Simulation summary

NaCl-type scandium arsenide by r²SCAN → average volume per atom 20.5 Å^3/atom; vs experiment: volume = 20.39 Å³/atom (diffraction)
body-centered cubic rubidium, at 4 GPa by AM05 → mean density of states in a window of roughly ±0.2 eV centred on EF 0.939 states/eV per atom, mean Fermi velocity ⟨vF⟩ 5.672 10⁵ m/s
B1 lanthanum monosulfide by PBEsol → bulk modulus K 90 GPa; vs experiment: bulk modulus = 89 GPa (powder, synchrotron X-ray diffraction in a diamond anvil cell)
B2 MgAg by PBEsol → intrinsic resistivity at 300 K 3.8 μΩ·cm; vs experiment: resistivity = 4.873 μΩ cm
rhombohedral HfNbC2 [No. 166] by PBE+SOC → calculated band gap 0.00 eV
zinc blende boron nitride, -1% (111) biaxial strain by PBEsol → a 3.585 Å, crystallographic density Dx 3.578 g/cm³, average nearest-neighbor distance ⟨dNN⟩ 1.549 Å, minimum distance from B to its nearest neighbors 1.549 Å, longest B–neighbour distance in the first coordination sphere 1.563 Å, lattice strain perpendicular to the (111) planes 0.160 %; vs experiment: BN (zinc blende, F-43m): a = 3.615 Å (high-pressure form); unstrained BN (cubic, zincblende, F-43m): density = 3.48 g/cm³ (theoretical density)
Rb4I3F [Pm-3m] by LDA (remark: doubtful) → directionally averaged hole effective mass (harmonic mean) 3.455 m_0
tetragonal copper mercury iodide (Cu2HgI4) [No. 111] by GFN1-xTB (tight binding) → calculated band gap 2.64 eV; vs experiment: Cu2HgI4 (I-42m): band gap = 1.96 eV (film, optical measurement)